Computed values

HSE06 run on LuZr4In (space group Cmmm) finished: density of states within about 0.2 eV of the Fermi energy = 0.626 states/eV per atom
HSE06+D3(BJ) run on IrSeSO8 (space group Cm) finished: magnetic moment per atom = 0.09 μB/atom
PBEsol run on V2CrCu (space group P4/mmm) (remark: without LO-TO splitting) finished: highest Γ-point phonon frequency = 331 1/cm
PET-OMat-S (machine-learned potential) run on Ag4CuIn3 (space group P3m1), biaxial ε_∥ = -0.8%, (11-20) plane finished: strain energy = 0.546 meV/atom, average in-plane stress (σ_xx + σ_yy)/2 (tensile > 0) = -0.534 GPa
r2SCAN run on PbZnSe2 (space group P4/mmm) finished: cell volume per atom = 24.6 A^3/atom
LDA run on cubic potassium hexabromostannate finished: m_e* = 0.28 m₀
r²SCAN+D3(BJ) run on CuSbS (space group Pmn21), at the lattice parameters of CuSbSe finished: density of states within about 0.2 eV of the Fermi energy = 0.344 states/eV per atom
PET-OMat-S (machine-learned potential) run on Ru3PtAl4 (space group R-3m), biaxial ε_∥ = +0.75%, (0001) plane finished: strain energy = 1.807 meV/atom, average in-plane stress (σ_xx + σ_yy)/2 (tensile > 0) = 2.813 GPa
PBEsol run on SnCdSSe (space group P2/m), -2.4% biaxial strain parallel to (001), zero out-of-plane strain (remark: doubtful) finished: extinction coefficient at 589 nm = 1.946
PET-OMAD-S (machine-learned potential) run on Ta9Nb2 (space group C2/m) (remark: without LO-TO splitting) finished: highest Γ-point phonon frequency = 174 1/cm
PBEsol run on sodium dichromate (space group C2/m) finished: formation energy per atom = -1.90 eV per atom [lab value: Na2Cr2O7 (P-1): formation enthalpy = -1979 kJ/mol (298 K)]
HSE06 run on TiW2CrN4 (space group P-6m2) finished: calculated energy gap = 0.00 eV
MACE-MPA-0 (machine-learned potential) run on Ag2AlGaS4 (space group I-42m) finished: lowest zone-centre optic mode frequency (negative when imaginary) = 46.08 1/cm
MACE-MPA-0 (machine-learned potential) run on HfCoC2 (space group P4/nmm) finished: formation energy per atom = -0.34 eV per atom
HSE06 run on K2CuCoH6 (space group P-3m1) finished: m_e* = 0.78 m₀
PBEsol+DMFT run on TiAlO3 (space group Pnma), biaxial ε_∥ = +3%, (001) plane finished: highest long-lived on-site d-electron moment in the paramagnetic (PM) phase = 0.970 Bohr magnetons, largest instantaneous d-electron local moment = 1.313 Bohr magnetons
RPA@r²SCAN run on VRu3 (space group Pm-3m) finished: formation energy per atom = -0.10 eV per atom
HSE06 run on InCu2Sb (space group P4/mmm) (remark: doubtful: it includes the strain energy of another functional's geometry) finished: formation energy per atom = 0.18 eV per atom
r²SCAN+D3(BJ)-ATM run on carbon dioxide (space group Pbcn) finished: cell volume per atom = 14.4 A^3/atom [lab value: CO2 (Pa-3): volume = 14.82 Å³/atom (150 K, diffraction)]
PET-OMat-S (machine-learned potential) run on Rb2GeBr3Cl2I (space group Cm) finished: bulk modulus B_0 = 8 GPa
HSE06 run on Rb2PbF2I4 (space group I4/mmm) finished: cell volume per atom = 39.6 A^3/atom
HSE06 run on NiPtBi3 (space group P21/m), at 6 GPa finished: calculated energy gap = 0.00 eV
r2SCAN run on WMnFeGa (space group P4222) finished: density of states within about 0.4 eV of the Fermi energy = 0.408 states/eV per atom
SCAN run on BaSrCa2As2O (space group I4mm) (remark: doubtful: it includes the strain energy of another functional's geometry) finished: formation energy per atom = -1.95 eV per atom
LDA run on α-cristobalite silica, applied [001]–[110] shear of +4.5% finished: calculated direct gap E_g,dir = 5.345 eV [lab value: unstrained SiO2 (P42/mnm): optical gap = 8.75 eV (single crystal, 290 K, optical absorption threshold)]
optB86b-vdW run on MoPd7 (space group P-6m2) finished: density of states within about 0.2 eV of the Fermi energy = 0.931 states/eV per atom
WC run on TaPt3 (space group Pm-3m), biaxial ε_∥ = +2%, (110) plane finished: cell volume per atom = 15.8 A^3/atom [lab value: unstrained TaPt3 (Pmmn): volume = 15.39 Å³/atom (diffraction)]
HSE06 run on Sc8Pt4Cu2ZnCd (space group P2/m), biaxial ε_∥ = -2.4%, (001) plane finished: calculated energy gap = 0.00 eV
AM05 run on IrCo3 (space group Imm2), +1.6% biaxial strain in the (001) plane finished: magnetic moment per atom = 1.30 μB/atom
r2SCAN run on Pb5SnSe6 (space group P-3m1), biaxial ε_∥ = +2%, (11-20) plane finished: cell volume per atom = 29.9 A^3/atom
HSE06 run on Au3BrI2 (space group Imm2) (remark: doubtful: it includes the strain energy of another functional's geometry) finished: formation energy per atom = -0.07 eV per atom
HSE06 run on lanthanum oxide (space group Pnma), biaxial ε_∥ = +0.5%, (100) plane finished: calculated direct gap E_g,dir = 4.110 eV [lab value: La2O3 (C-form, Ia-3): optical gap = 5.6 eV (film, onset of strong absorption, UV absorption edge)]